{"formula": "Ba2ScNbO6", "sg": "P4/mmm", "xc": "r²SCAN", "remark": "doubtful", "directionally averaged hole effective mass (harmonic mean) [m0]": 1.702}
{"formula": "tetragonal NiFe", "sg": "P4/nmm", "case": "biaxial ε∥ = +1%, (110) plane", "xc": "WC", "total magnetic moment per atom [μ_B/atom]": 1.54, "lab value": "unstrained Fe0.5Ni0.5 (alloy, Fm-3m): saturation moment per atom 1.69 μB (experimental value quoted from Swartzendruber et al.)"}
{"formula": "monoclinic VPtSSe₃", "sg": "Pm", "xc": "DFT-LDA", "remark": "doubtful", "average DOS within approximately ±0.2 eV of the Fermi level [states/eV per atom]": 0.425, "spin polarization near the Fermi level [%]": 52.28}
{"formula": "trigonal CuP₂BiSe₆", "sg": "P3̄1c", "case": "-0.75% axial strain in the [112̄0] direction", "xc": "PBE+D3(BJ)", "cell length a [Å]": 6.527, "lattice parameter c [Å]": 12.95, "mass density [g/cm3]": 5.651, "mean nearest-neighbor separation [Å]": 2.329, "minimum first-shell distance around P [Å]": 2.212, "maximum first-shell P–neighbour separation r_max [Å]": 2.270, "lab value": "unstrained CuP2BiSe6 (P-31c): a = 6.541, c = 13.263 Å (293 K, diffraction)"}